DFT results

## monoclinic Ba2Ru3O8 (space group C2/m)
r²SCAN results
volume: 15.0 Å3/atom

## monoclinic TlAgF4 (space group P21/c)
r²SCAN results
volume: 15.2 Å3/atom

## hexagonal Co3B2 (space group P63/mmc)
r²SCAN results
volume: 8.7 Å3/atom

## VTcO4 (space group I41md), no spin
r2SCAN+U results
D_calc: 5.86 g/cm3
electronic DOS g(EF): 0.328 per eV per atom

## rhombohedral SrSn4 (space group R-3m), without spin polarization
r2SCAN+rVV10 results
D_calc: 5.51 g/cm3
cohesive energy (E_coh): 3.51 eV per atom
electronic DOS g(EF): 0.059 per eV per atom

## NbCr3C3 (space group R3m), (01-15) surface
r²SCAN results
specific surface energy: 1.99 J/m^2

## Ni4Sb3Te2 (space group R-3m)
r²SCAN results
volume: 20.0 Å3/atom

## trigonal Mg7Sc5Ti6S24 (space group P-3m1)
r²SCAN results
remark: the magnetic order is undecided
ferromagnetic stabilization energy relative to the lowest competing magnetic order: -1 meV per magnetic atom

## orthorhombic LuCr4Si2 (space group Pnnm), double counting: fixed, bands: r2scan, kelvin: 600
r2SCAN+DMFT at 600 K with a fixed double counting results
minimum of the magnetic-ion character at the VBM and at the CBM (DMFT, 0 if gapless or if the gap is set by a wide band): 0.00 %

## monoclinic SrLaCrTcO6 (space group P21)
HSE06 results
computed band gap Eg: 2.74 eV

## monoclinic V2O5 (1 0 -2) surface (space group P21/c)
r²SCAN results
specific surface energy: 0.32 J/m^2

## monoclinic AgScZrTe4 (space group P2/m)
r2SCAN+rVV10 results
enthalpy of formation: -0.98 eV per atom

## CaZnSnN2 (space group P4/nmm)
r²SCAN results
enthalpy of formation: -0.27 eV per atom

## Ta2Fe3Ge (space group P63/mmc)
r²SCAN results
modulus of rigidity (G): 104 GPa
Young's modulus: 265 GPa

## Bi2S6O21 (space group P-1)
r2SCAN+rVV10 results
volume: 13.0 Å3/atom

## monoclinic HfP2Se7 (space group C2/c)
r2SCAN+rVV10 results
computed band gap Eg: 1.08 eV

## tetragonal CrNb6O4 (space group I4mm)
r²SCAN results
volume: 13.2 Å3/atom

## Ni9Cu3Ge10Si2 (space group Pm)
PBEsol results
incompressibility: 138 GPa

## triclinic Ag4P3 (space group P-1)
r2SCAN+rVV10 results
volume: 18.3 Å3/atom

## hexagonal MgTe (space group P63/mmc)
HSE06 results
computed minimum vertical gap between the valence and conduction bands: 1.33 eV
expt.: MgTe (F-43m): band gap = 3.6 eV

## triclinic LaBi3O6 (space group P-1)
r2SCAN+rVV10 results
D_calc: 8.00 g/cm3
E_compound − E_competing phases: 30 meV/atom
cohesive energy (E_coh): 4.85 eV per atom

## monoclinic Ni3Sb2O8 (space group Cm)
r2SCAN+U results
enthalpy of formation: -1.09 eV per atom

## Ca3La3(BO3)5 (space group P63mc)
r2SCAN0 results
computed band gap Eg: 7.71 eV

## tetragonal KMnSb (space group P4/nmm)
HSE06 results
computed band gap Eg: 1.76 eV